Crystal, Symmetry, expt., Functional, Result
BaMg4Si2, "Cmmm, orthorhombic", -, r²SCAN+rVV10, bandwidth of hyperbolic dispersion 0.00 eV; CIELAB chroma 2; lightness index L* 81; a* 0.00; yellowness (b*) -2; minimum plasma frequency over polarization directions 3.46 eV
AgCa2YS4, "Cmmm, orthorhombic", -, "r²SCAN, of the electrons alone, at long wavelengths", real part of the refractive index 2.361; Δn 0.027
Li4H3, "P4/mmm, tetragonal", -, rev-vdW-DF2, V/N 9.5 Å^3/atom
Na2PtBr4, "I4/m, tetragonal", -, rev-vdW-DF2, V/N 28.6 Å^3/atom
La2NiIrSi2, "Imm2, orthorhombic", -, PBEsol, V/N 20.4 Å^3/atom
ZrCu2Hg, "Fm-3m, cubic", -, linear response in PBEsol, electron-phonon coupling strength 0.34
LiYSi, "P-62m, hexagonal", -, r2SCAN, V/N 20.2 Å^3/atom
LiPH2, "P-421m, tetragonal", -, r²SCAN+rVV10, heat of formation -0.24 eV atom⁻¹
perovskite caesium cadmium fluoride, -, -, r2SCAN, V/N 17.9 Å^3/atom
InGa2Se2S, "Cm, monoclinic", -, r²SCAN+rVV10, total magnetic moment per atom 0.00 μ_B/atom
Hg3OCl, "P-1, triclinic", Hg3OCl (C2/c): volume 22.50 Å³/atom (diffraction), r²SCAN+rVV10, V/N 23.3 Å^3/atom
Bi2OS2, "P4/nmm, tetragonal", -, derived from perturbation theory for the dielectric response (r²SCAN), in-plane birefringence Δn 0.000
HfIrGe, Pnma, -, r2SCAN, V/N 16.4 Å^3/atom
La7Pd3, P63mc, -, r2SCAN, total magnetic moment per atom 0.00 μ_B/atom
Hf6RuBe22, "Fm-3m, cubic", -, r2SCAN, crystallographic density D_x 7.17 g/cc; E_coh 4.66 eV atom⁻¹; N(E_F) 0.44 per eV per atom
KBaBi, P63/mmc, -, HSE06, calculated minimum direct energy gap 0.30 eV; crystallographic density D_x 5.21 g/cc
α-tin(II) sulfide, -, "band gap 1.1 eV (herzenbergite, indirect)", r²SCAN+rVV10, calculated band gap 0.45 eV
CaPbCl4, P4/mmm, -, G0W0 with spin-orbit coupling, calculated band gap 4.84 eV
NbP5O15, "C2, monoclinic", -, "r²SCAN, of the electrons alone, at long wavelengths", real part of the refractive index 1.681; Δn 0.117
Hf2V3Os, "R-3m, rhombohedral", -, r2SCAN, V/N 16.1 Å^3/atom
NaNbS2, "P63/mmc, hexagonal", -, r²SCAN+rVV10, electron density-of-states effective mass 2.10 m_0; m*_e along the lightest axis 0.45 m_0; largest principal value of the conduction-band effective mass tensor 0.78 m_0; energy separation to the next conduction band at the CBM 0.77 eV; hole density-of-states effective mass 0.66 m_0; minimum eigenvalue of the hole effective-mass tensor 0.51 m_0
BaPdH3, "I4/mcm, tetragonal", -, r2SCAN, V/N 13.2 Å^3/atom
PtGaGe, F-43m, -, PBE, total magnetic moment per atom 0.00 μ_B/atom
RbAu, Pm-3m, -, r2SCAN, calculated minimum direct energy gap 1.91 eV